With DFT-LDA, we obtain for PdSe (P42/m) a density of states within about 0.4 eV of the Fermi energy of 0.224 states/eV per atom. With GGA-PBEsol, we obtain for Mg incorporated on the Si sublattice (Mg_Si) (site 2 of 6) in ordered Sn0.25Si0.75 (R3m) (substituted fraction x = 1/24) (remark: doubtful) a total spin magnetic moment of the cell of 0.211 μ_B and a largest single-site spin moment (m_max) of 0.018 μ_B. Experimentally, YCl3 (C2/m) has a density of 2.67 g/cm³. With r2SCAN meta-GGA, we obtain for yttrium chloride (Pm-3m) a lattice parameter a of 5.261 Å, a mass density of 2.227 g cm⁻³, a mean nearest-neighbour distance of 2.630 Å and an avg. distance from Y to its 6 NNs of 2.630 Å. With Stillinger-Weber (force field), we obtain for an ordered Cd0.8Hg0.2S(100) slab (I-4m2) (slab thickness = 8.4 Å) a γ_surf of 0.87 J/m^2. With GGA-PBE, we obtain for the (10-10) surface of TiCrP (P-62m) (22.2 Å film) (remark: doubtful) a mean nearest-neighbour distance of 2.399 Å, a height difference between the highest and lowest nuclei in the film of 20.80 Å and a minimum atomic pair distance r_min of 2.275 Å. When In2O3 (Ia-3) is measured, the electron affinity is 4.5 eV. Calculations on a corundum-type indium oxide(0001) slab (slab thickness = 4.8 Å) with GGA-PBEsol yield an E_vac − E_CBM of 4.44 eV. Calculations on ordered In0.25Ga0.75P (R3m) with DFT-LDA yield a calculated widest band gap in the vicinity of the Fermi level of 0.945 eV and a calculated HOMO-LUMO energy gap ΔEHL of 0.945 eV. With PBE+D3(BJ), we obtain for Al2NP (R3m) a compression modulus of 118 GPa. With GGA-PBEsol, we obtain for a neutral Hf-site vacancy (V_Hf) in Hf2Zr2MoC5 (R-3m) (30-atom supercell) a density of states within about 0.4 eV of the Fermi energy of 0.286 states/eV per atom. Calculations on the (11-20) surface of LuAuGe (P63mc) (6.5 Å film) with GGA-PBE (remark: doubtful: it includes the strain energy of another functional's geometry) yield a γ_surf of 1.28 J/m^2. In the lab, Fe2O3 (phase not stated) shows a saturation moment per atom of 0.48 μB (saturation moment at 0 K, printed per Fe atom, ferromagnetic form). Calculations on ferric oxide (R-3c) with HSE06 hybrid DFT yield a magnetic moment of 0.40 μ_B/atom. Calculations on a PbSi5(11-20) slab (P3m1) (slab thickness = 6.0 Å) with GGA-PBEsol yield a density of states within about 0.2 eV of the Fermi energy of 0.390 states/eV per atom. With DFT-LDA, we obtain for a 2D slab of SnGeS2Se2 (C2/m) (1 layer thick) an ionization energy of 5.91 eV. Calculations on an anatase hafnium oxide(100) slab (I41/amd) (slab thickness = 6.0 Å) with MACE-MPA-0 (machine-learned potential) yield a γ_surf of 1.02 J/m^2. With MACE-MPA-0+D3(BJ) (machine-learned potential), we obtain for As incorporated on the Te sublattice (As_Te) (site 2 of 2) in W3MoSe6Te2 (P3m1) (substituted fraction x = 1/8) a substitution energy of -0.30 eV. As measured, bulk Ni3S2 (R32) has a band gap of 0 eV (a metal, no gap). With GGA-PBE, we obtain for a nickel subsulfide(10-11) slab (R32) (slab thickness = 12.0 Å) a calculated band gap Eg of 0.00 eV.